DFT results

* Fe9Ge (space group C2/m, No. 12): MACE-MPA-0 (machine-learned potential) VRH shear modulus G 89.77 GPa, polycrystalline Young's modulus (Hill) 233.7 GPa, Poisson's ratio from the Hill-averaged bulk and shear moduli 0.301, longitudinal wave speed cL in a polycrystal 6.294 km/s, shear sound speed (polycrystalline) 3.356 km/s, Debye temperature from elastic wave velocities 487.8 K
* C16H11ClO (space group P1), +2.25% uniaxial strain along [010], other dimensions held: r2SCAN+D3(BJ) harmonic average of the effective mass of holes over crystal directions 2.883 m₀, energy relative to the unstrained structure 0.278 meV atom⁻¹, σ (uniaxial, tension positive) 0.397 GPa
* Fe5PtCo (space group R3m, No. 160): MACE-MPA-0 (machine-learned potential) stiffness matrix element C44 26.37 GPa, Poisson's ratio from the Hill-averaged bulk and shear moduli 0.411, longitudinal wave speed cL in a polycrystal 4.413 km/s, shear sound speed (polycrystalline) 1.714 km/s, Debye temperature from elastic wave velocities 247.9 K
* ZrAuPO5 (space group C2/c, No. 15): DFT (PBEsol) average electron effective mass 0.76 m₀
* Cr2ZrSe8 (space group P-3m1, No. 164): rVV10 E_f -0.22 eV/atom
* Mn6C2O (space group Cmmm, No. 65): r2SCAN meta-GGA E_f -0.35 eV/atom
* Cd3ZnS3Te (space group P3m1): Stillinger-Weber (force field) (remark: without LO-TO splitting) highest optical phonon frequency at Γ 439 cm^-1
* RhTiP (space group Pnma, No. 62): OFR2 (remark: doubtful: it includes the strain energy of another functional's geometry) E_f -1.17 eV/atom
* Ga3Fe13 (space group Amm2, No. 38): DFT-LDA average DOS within approximately ±0.4 eV of the Fermi level 0.953 states/eV per atom, spin polarization ratio near the Fermi energy -20.69 %, maximum local spin moment 2.361 μ_B
* TaLaBa2O6 (space group R-3, No. 148), -1.5% biaxial strain in the (11-20) plane: r2SCAN meta-GGA (remark: doubtful: the cells may differ in a second way, such as a distortion that only some of them made, so their differences needn't come from the stated change) harmonic average of the effective mass of holes over crystal directions 1.523 m₀, energy relative to the unstrained structure 4.102 meV atom⁻¹, average in-plane normal stress (+ tensile, − compressive) -2.874 GPa
* NiCo4Rh3 (space group Pm, No. 6): SevenNet-l3i5 (machine-learned potential) average volume per atom 12.2 Å³ per atom
* GaInAu2Pt4 (space group P4/mmm, No. 123): r2SCAN meta-GGA theoretical band gap 0.00 eV
* Ga2Mg5Sr (space group Immm, No. 71): r2SCAN meta-GGA average volume per atom 23.9 Å³ per atom
* Sc4Ca2BaO9 (space group R-3m, No. 166): DFT (PBEsol) harmonic average of the effective mass of holes over crystal directions 1.340 m₀
* CoTa8 (space group I4/mmm, No. 139), -1% biaxial strain in the (001) plane: SevenNet-l3i5 (machine-learned potential) average volume per atom 17.3 Å³ per atom
* V2RhCo (space group P4/mmm): r2SCAN meta-GGA density 8.810 g cm⁻³, mean nearest-neighbor separation 2.544 Å, unit-cell edge length a 2.649 Å, c lattice constant 7.083 Å, mean distance d_avg of the 12 nearest atoms from the Co site 2.556 Å
* InAg6Al (space group P4/mmm): SevenNet-l3i5 (machine-learned potential) B0 89 GPa
* MgHg3S4 (space group R3m), +1% uniaxial strain along [1-100]: HSE06 hybrid DFT average transverse strain -0.354 %
* C10H9NO2 (space group P21, No. 4), at 1 GPa: PET-OMAD-S+D3(BJ) (machine-learned potential) average volume per atom 8.6 Å³ per atom; vs experiment: C10H9NO2 (P21) at ambient pressure: volume = 9.85 Å³/atom (294 K, diffraction)
* Mg5Hg2S7 (space group I-4m2, No. 119): HSE06 hybrid DFT average volume per atom 23.6 Å³ per atom
* ZnCu2GeSTe3 (space group Cm, No. 8), +1.2% biaxial strain in the (001) plane: HSE06 hybrid DFT (remark: doubtful) theoretical minimum direct energy gap 0.645 eV
* AlIrTiCa (space group F-43m, No. 216): PET-OMat-S (machine-learned potential) (remark: without LO-TO splitting) highest optical phonon frequency at Γ 314 cm^-1
* ZrMnPt2 (space group Pmmm), +1% biaxial strain in the (001) plane: r2SCAN-L (remark: not the ground state) theoretical band gap 0.00 eV
* NbCrMo4 (space group Cmmm): SevenNet-0 (machine-learned potential) lowest q = 0 optical phonon frequency ν_opt (minus sign if imaginary) 65.94 cm^-1
* Zn2Ga3AlIn2 (space group Immm): SevenNet-l3i5 (machine-learned potential) lowest q = 0 optical phonon frequency ν_opt (minus sign if imaginary) -37.33 cm^-1
* MoCuSe4 (space group P-1, No. 2), P-1 order with 0% unlike pairs: DFT (PBEsol) average volume per atom 19.4 Å³ per atom
* NbCo4Al3 (space group I4/mmm), +2% biaxial strain in the (001) plane: DFT (PBEsol) average volume per atom 12.3 Å³ per atom
* RhHf (space group Pmma, No. 51): r2SCAN meta-GGA average DOS within approximately ±0.4 eV of the Fermi level 0.752 states/eV per atom
* lithium ruthenate (space group Immm, No. 71): DFT (PBEsol) net spin moment 0.10 μ_B/atom
* Al2MoTi3 (space group Cmmm, No. 65), -1.5% biaxial strain in the (100) plane: DFT (PBEsol) theoretical band gap 0.00 eV
* Al5As3Se3 (space group Pmm2, No. 25), at 0.5 GPa: mBJ theoretical band gap 1.94 eV
* PbRbP (space group P63mc, No. 186): rSCAN (remark: doubtful: it includes the strain energy of another functional's geometry) E_f -0.38 eV/atom